- argutite (GeO2), nitrogen replacing oxygen, 1 in 16: PBE energy of substitution 4.26 eV
- Hf3S2Se2Te2 (C2/m, no. 12), free-standing 2D crystal, 2 layers: r2SCAN (remark: doubtful) DOS within ~0.2 eV of E_F 0.093 states/eV per atom
- NbMnC (niobium manganese carbide) (Pnc2, no. 30), phosphorus replacing carbon (next to 2 Mn and 4 Nb), 1 in 8: r2SCAN DOS within ~0.4 eV of E_F 0.494 states/eV per atom, spin polarization near the Fermi level 7.28 %, net spin magnetic moment per cell 17.76 μB, maximum site-projected spin moment 2.708 μB
- MgZn4O5 (I-4): PBEsol calculated E_gap 1.10 eV [experimental value: Mg0.2Zn0.8O (wurtzite, P63mc): band gap 3.58 eV (film, 300 K, UV-Vis transmittance and reflectance)]
- K3TaNb2O9 (potassium tantalum niobium oxide) (P4mm, no. 99), neutral vacancy on the oxygen sublattice (site 3 of 6), 30-atom cell: PBE average outward displacement of the defect's nearest neighbors 0.093 Å, maximum displacement of a host atom from its unrelaxed position 0.105 Å
- Sn2SSe (Amm2), sheet, 1 layer: LDA cleaving energy 0.56 J/m2
- Te5Se3 (I4/mmm, no. 139): PET-OMAD-S (machine-learned potential) ΔH_f 0.03 eV atom⁻¹
- ZrTiO4 (P2/c), (001) surface, 10.3 Å film: rigid-ion Morse (force field) E_surf 1.44 J/m2